ordered Sr₀.₅Ca₀.₅S [P4/mmm]; LDA; bulk modulus 62 GPa
Al1 Ga2 P3 [I-4m2]; PBE+D3(BJ); volume 20.3 Å³/atom
Al1 Cu2 Pt1 [Fm-3m]; PET-OMAD-S (machine-learned potential) (remark: doubtful: the cell is unstable against strain in DFT); elastic constant C11 147.9 GPa; elastic constant C12 182.6 GPa; elastic constant C44 86.94 GPa
cristobalite-type boron arsenate, ε_biax = +0.5% in the (001) plane; HSE06; calculated smallest direct gap 7.145 eV
O3-NaRhO2 [R-3m]; PBEsol (remark: without LO-TO splitting); top optical phonon 514 cm-1
zinc-blende indium phosphide, +1.5% [001] uniaxial strain, lateral dimensions fixed; LDA; energy relative to the unstrained cell 1.657 meV/atom; uniaxial stress, positive in tension 1.507 GPa
ZrSiC2 [P3m1]; PBEsol; lattice constant a 3.369 Å; lattice constant c 5.348 Å; density 4.528 g/cm³; mean distance to the nearest neighbour 1.951 Å
α-quartz SiO2 [P3121], -2.4% biaxial strain in the (0001) plane; PET-OMAD-S (machine-learned potential); volume 12.3 Å³/atom; vs experiment: unstrained SiO2 (P3221): volume = 12.58 Å³/atom (298 K, diffraction)
MgAgAs-type hafnium nickel tin, ε_biax = +1.2% in the (001) plane; TASK; calculated band gap 0.51 eV; vs experiment: HfNiSn (F-43m): band gap = 0.49 eV (roughly, above 200 K, from the activation of conduction, on a single crystal)
N4 Nb1 Ta1 Zr2 [P-6m2]; LDA; energy of formation -1.83 eV/atom
zinc-blende SiGe [F-43m]; LDA; volume 20.6 Å³/atom
Ca4 O1 S3 [Pm-3m]; PBEsol; mean electron mass 0.41 m_e